Calculated properties

Crystal, Symmetry, System, Functional, Remark, Result, lab value
Ag2In2Se3S, Pm, +2% uniaxial strain parallel to [010], OFR2, -, density of states N(E) averaged over approximately E_F ± 0.2 eV 0.047 states/eV per atom; energy difference ΔE with respect to the unstrained lattice 1.489 meV atom⁻¹; tension-positive uniaxial stress 0.720 GPa, -
YNiCdSi2, I-4m2, -, PBEsol, -, density of states N(E) averaged over approximately E_F ± 0.2 eV 0.236 states/eV per atom; G_Hill 61.58 GPa; E_Hill 157.2 GPa; elastic tensor component C11 178.5 GPa; elastic tensor component C12 76.83 GPa; elastic tensor component C13 83.78 GPa, -
FrRb3Te2, P-4m2, -, r²SCAN, -, a 6.161 Å; c 8.711 Å; mass density 3.689 g/cc; mean nearest-neighbour (NN) spacing 3.755 Å; mean bond length at the Te site for 8-fold coordination 3.773 Å, -
Cd4SSe2Te, I-4, -, Stillinger-Weber (force field), -, bulk modulus B_0 52 GPa, -
Heusler TiCu2Al, -, +1.6% equibiaxial strain in (001), MS0, -, volume 13 Å^3/atom, unstrained TiCu2Al (Fm-3m): volume 13.66 Å³/atom (diffraction)
CaMgAgY, F-43m, +2.4% uniaxial strain parallel to [110], r²SCAN, -, mass density 4.078 g/cc; mean nearest-neighbour (NN) spacing 3.226 Å; distance from silver to the closest atom in its first coordination shell 3.220 Å; longest Ag bond length in the first coordination shell 3.295 Å; mean transverse normal strain -0.621 %, -
V2Ag2C, R-3m, -, PET-OMat-S (machine-learned potential), -, lowest ω_opt(Γ) (< 0 if imaginary) 61.92 1/cm, -
TiPtS2Se2, P-3m1, pressure: 3 GPa, r2SCAN+D3(BJ), without LO-TO splitting, highest optical phonon frequency at Γ 354 1/cm, -
WTaRuNi, Pmmm, using the WMoRuNi cell parameters, r²SCAN, -, mean nearest-neighbour (NN) spacing 2.688 Å; mean distance d_avg of the 12 nearest atoms from the Ta site 2.692 Å, -
IrPd, R-3m, -, PET-OMat-S (machine-learned potential), -, volume 15 Å^3/atom, -
InGaN2, P3m1, "-3% [0001] uniaxial strain, lateral dimensions fixed", evGW@r2SCAN, -, calculated band gap E_g 1.7 eV, "In0.5Ga0.5N (alloy, wurtzite, P63mc): band gap 1.75 eV (film, 295 K, optical absorption)"
YTeF, P63mc, -, PBEsol+D3(BJ), -, calculated band gap E_g 1.1 eV, -
Ba2RuRhSn2, P-4m2, -, HSE06, -, elastic tensor component C33 29.52 GPa; elastic tensor component C44 13.59 GPa; Voigt-Reuss-Hill Poisson ratio ν_VRH 0.232; longitudinal wave velocity of the polycrystalline aggregate 3.112 km/s; transverse sound velocity v_t of the polycrystalline aggregate 1.838 km/s; Debye temperature Θ_D from the average sound velocity 197.2 K, -
CoCN2, P63/mmc, -, r²SCAN, -, lowest ω_opt(Γ) (< 0 if imaginary) 75.53 1/cm, -
HgMoO4, C2/c, +1.2% equibiaxial strain in (100), vdW-DF3-opt1, -, volume 14 Å^3/atom, unstrained HgMoO4 (C2/c): volume 13.58 Å³/atom (diffraction)
MgCu2SiOTe3, Cm, -, MACE-MPA-0 (machine-learned potential), -, G_Hill 16.45 GPa; E_Hill 43.02 GPa; Voigt-Reuss-Hill Poisson ratio ν_VRH 0.308; longitudinal wave velocity of the polycrystalline aggregate 3.399 km/s; transverse sound velocity v_t of the polycrystalline aggregate 1.792 km/s; Debye temperature Θ_D from the average sound velocity 208.4 K, -
MgCdSn2Sb4, I-4, -, PBEsol, -, volume 34 Å^3/atom, -
Rh2Pd3, I4/mmm, -, HSE06, -, calculated band gap E_g 0.0 eV, -
CsAcTeSe, R3m, -1% uniaxial strain parallel to [11-20], r²SCAN, without LO-TO splitting, highest optical phonon frequency at Γ 133 1/cm, -
Na3SbSe4, I-42m, -, r²SCAN, -, ε(0) 6, -
SnPtS2Se2, Cm, -, rev-vdW-DF2, -, G_Hill 21.88 GPa; E_Hill 54.96 GPa; Voigt-Reuss-Hill Poisson ratio ν_VRH 0.256, -
SiC, Imm2, -, PBEsol, -, mass density 2.874 g/cc; mean nearest-neighbour (NN) spacing 1.732 Å; a 3.158 Å; b 10.68 Å; c 5.496 Å; average distance from the C site to the atoms in its nearest-neighbour shell 2.433 Å, "SiC (2H wurtzite, P63mc): density 3.2 g/cm³ (single crystal, X-ray density, X-ray diffraction)"
Zn3PBrI2, Pm, -, MACE-MPA-0+D3(BJ) (machine-learned potential), -, lowest ω_opt(Γ) (< 0 if imaginary) 41.80 1/cm, -
TiAu4, I4/m, -1.5% uniaxial strain along [100], PBEsol, -, density of states N(E) averaged over approximately E_F ± 0.2 eV 0.698 states/eV per atom; energy difference ΔE with respect to the unstrained lattice 1.250 meV atom⁻¹; tension-positive uniaxial stress -1.376 GPa, -